First-principles data

Q: What does a Pourbaix diagram (r2SCAN, with tabulated energies of ions and oxides) give for rhombohedral C2HfTi2 [R-3m, #166] (pH: 7)?
A: The Pourbaix decomposition energy at pH 7 and 0 V is 2.36 eV per atom, the fraction of atoms, not counting oxygen and hydrogen, that pass into solution or the gas phase at pH 7 and a potential of 0 V is 40 % and the Pilling–Bedworth ratio for the O-containing solids formed at pH 7 and 0 V is 1.5.